Simulation summary

LaY3Ni4 in Cm | LDA (remark: doubtful: it includes the strain energy of another functional's geometry) | mixing enthalpy with respect to Cmcm LaNi and Cmcm YNi: 8.558 meV per atom
tetragonal CaZrCo$_2$ in P4/mmm, no. 123 | PET-OMat-S (machine-learned potential) | elastic constant C$_{44}$: 34.49 GPa | Poisson's ratio (Hill): 0.284 | polycrystalline P-wave velocity: 4.863 km/s | shear sound speed (polycrystalline): 2.669 km/s | Debye temperature from elastic constants: 340.0 K
rhombohedral SrNiF$_6$ in R$\bar{3}$m, no. 166, at p = 8 GPa | HSE06 | relative change in volume ΔV/V$_0$: -9.841 %
rhombohedral Ga$_2$SeS in R3m, no. 160, +1% uniaxial strain parallel to [1$\bar{1}$00] | LDA | volume per atom: 22 Å^3/atom
hexagonal VAl$_5$ in P6$_3$22, no. 182 | SCAN+rVV10 | volume per atom: 15 Å^3/atom
tetragonal AlYSn$_2$ in I4/mmm, no. 139 | r2SCAN+D3(BJ)+SOC | average DOS within approximately ±0.2 eV of the Fermi level: 0.346 states/eV per atom | average Fermi velocity: 8.379 10⁵ m/s
RbNaAg2Se2Te4 in C2 | r²SCAN | formation enthalpy: -0.4 eV/atom
ScBiOS2 in Ima2 | HSE06 (remark: doubtful: it includes the strain energy of another functional's geometry) | formation enthalpy: -1.6 eV/atom
orthorhombic AlSnCu in Ima2, no. 46 | PET-OMat-S (machine-learned potential) | bulk modulus B$_0$: 66 GPa
tetragonal Ti$_2$SiGeO$_8$ in I$\bar{4}$m2, no. 119 | SevenNet-0 (machine-learned potential) | formation enthalpy: -2.5 eV/atom
monoclinic tantalum disulfide (TaS$_2$) in Cm, no. 8 | optPBE-vdW | average DOS within approximately ±0.4 eV of the Fermi level: 0.646 states/eV per atom
rhombohedral NaAg$_2$TlCl$_6$ in R3, no. 146 | LDA | formation enthalpy: -1.0 eV/atom
tetragonal BiAlPAs in P$\bar{4}$m2, no. 115, lattice fixed to that of TlAlPAs | LDA | average DOS within approximately ±0.2 eV of the Fermi level: 0.201 states/eV per atom
cubic antiperovskite Mg$_3$NSb, under biaxial strain of +0.8% in the (001) plane | LAK | calculated minimum vertical band gap: 1.110 eV [lab value: Mg3NSb (Pm-3m): smallest direct gap 1.3 eV (film, 295 K, optical absorption onset)]
MnAu2Ga in Fm-3m, +1.2% uniaxial strain along [110] | HSE06 | lowest q = 0 optical phonon frequency ν$_{opt}$ (minus sign if imaginary): 69.32 1/cm
orthorhombic KLi$_2$F$_3$ in Immm, no. 71, under biaxial strain of -0.8% in the (010) plane | HSE06 | calculated VBM–CBM gap: 9.4 eV
orthorhombic FeTeSe in Pmn2$_1$, no. 31 | PBEsol | volume per atom: 18 Å^3/atom
cubic MgY$_3$O in Pm$\bar{3}$m, no. 221, lattice fixed to that of MgLa$_3$O | PBEsol | mean nearest-neighbor separation: 2.731 angstrom | average nearest-neighbor distance at the 2-coordinate Y site: 2.522 angstrom
V2O5 in P-1 | HSE06+D3(BJ) | calculated VBM–CBM gap: 3.6 eV [lab value: V2O5 (Pmmn): band gap 2.35 eV]
Mg3Zn4S7 in R3m | r²SCAN (remark: doubtful) | lattice thermal conductivity κ$_L$ along c at 300 K: 11.19 W m⁻¹ K⁻¹
β-tungsten monoboride in Cmcm, no. 63, +2.4% uniaxial strain parallel to [010] | r2SCAN+rVV10 | average DOS within approximately ±0.2 eV of the Fermi level: 0.391 states/eV per atom | average Fermi velocity: 6.920 10⁵ m/s
Ag2CdSiSe4 in Pmn21 | PBEsol | formation enthalpy: -0.3 eV/atom
hexagonal boron nitride, strained +1.5% in shear between [11$\bar{2}$0] and [1$\bar{1}$00] | LDA | energy relative to the unstrained structure: 2.137 meV per atom | stress in shear: 5.240 GPa
CaCu2AgZn2 in P-3m1 | PBEsol | lowest q = 0 optical phonon frequency ν$_{opt}$ (minus sign if imaginary): 87.70 1/cm